DFT results

BLYP gives ZnMnO2 (zinc manganese oxide) (space group C2/m, No. 12) a maximum atom-resolved spin moment of 4.468 μB. Experiment gives unstrained ScRu (B2, Pm-3m) a density of 7.4 g/cm³. GGA-PBEsol gives B2 ScRu (uniaxial strain ε = -3% along [110]) a ρ_calc of 7.686 g/cm³, a mean nearest-neighbour (NN) spacing of 2.697 Å, a minimum distance from Ru to its nearest neighbors of 2.697 Å, a first-shell Ru bond distance (max.) of 2.777 Å and an average lateral strain of 1.094 %. GGA-PBE predicts that the Fe-Pt-Pd compound FePtPd2 (space group F-43m, No. 216) (constrained to the FePtNi2 lattice) has a net magnetic moment μ of 0.85 μB/atom. Experimentally, MgGeN2 (Pna21) has a band gap of 4.28 eV (film, optical transmittance). HSE06@PBE predicts that MgGeN2 (space group R-3m, No. 166) ((0001) plane strained biaxially by +2%, remaining dimensions unchanged) has a theoretical smallest direct gap of 3.692 eV. LDA (VWN) predicts that Ge2BiGaTe5 (space group P3m1, No. 156) has a D(E) averaged from about 0.2 eV below to about 0.2 eV above EF of 0.385 states/eV per atom. As measured, unstrained NaI (Fm-3m) has a volume of 33.90 Å³/atom (diffraction). GGA-PBEsol predicts that NaCl-type NaI (-1.2% biaxial strain parallel to (001)) has a cell volume per atom of 32.0 Å^3/atom. GGA-PBE gives Be2Ge (beryllium germanide) (space group Fm-3m, No. 225) (+2.25% biaxial strain parallel to (110)) a D(E) averaged from about 0.2 eV below to about 0.2 eV above EF of 0.110 states/eV per atom, a strain energy per atom of 8.158 meV atom⁻¹ and a mean in-plane normal stress in the tension-positive convention of 4.417 GPa. GGA-PBEsol predicts that Pd3Nb2S8 (palladium niobium sulfide) (space group Pbam, No. 55) has a cell volume per atom of 19.9 Å^3/atom.